CGe (R$\bar{3}$m) was studied in r2SCAN meta-GGA, where its cell volume per atom equals 12.3 Å³/atom.

the lithium rhodium hydride Li$_4$RhH$_4$ (I4/m) was studied in r2SCAN meta-GGA, where its cell volume per atom equals 8.8 Å³/atom. Experiment gives Li4RhH4 (I4/m) a volume of 9.18 Å³/atom (diffraction).

the calcium palladium oxide Ca$_3$PdO$_4$ (Immm) was studied in r²SCAN+rVV10, where its cell volume per atom equals 13.1 Å³/atom.

Within HSE06 hybrid DFT, GaBN2 (R-3m) is found to have a cell volume per atom of 10.1 Å³/atom.

Within DFT (PBEsol), LuY2Al (P4/mmm) is found to have a cell volume per atom of 25.4 Å³/atom.

La2Ru3U (No. 194) was studied in DFT (PBEsol), where its cell volume per atom equals 20.1 Å³/atom.

the nickel palladium gallium arsenide Ni$_4$PdGaAs (P4/mmm) was studied in r2SCAN meta-GGA, where its cell volume per atom equals 12.6 Å³/atom.

Within rev-vdW-DF2, Sb$_2$Se$_2$Te (R3m) is found to have a cell volume per atom of 28.8 Å³/atom. As measured, Sb2Se2Te (R3m) has a volume of 28.79 Å³/atom (diffraction).

Within r2SCAN meta-GGA, Ce3MgAlS7 (P63) is found to have a cell volume per atom of 22.7 Å³/atom.

BiIO$_2$Pb (I4mm) was studied in r²SCAN+rVV10, where its cell volume per atom equals 22.1 Å³/atom.

Within r2SCAN meta-GGA, the zirconium cobalt boride ZrCo$_3$B$_2$ (P6/mmm) is found to have a cell volume per atom of 10.1 Å³/atom. In the lab, ZrCo3B2 (P6/mmm) shows a volume of 10.39 Å³/atom (diffraction).

Within r2SCAN meta-GGA, MgTl$_3$ intermetallic (Pm$\bar{3}$m) is found to have a cell volume per atom of 27.2 Å³/atom.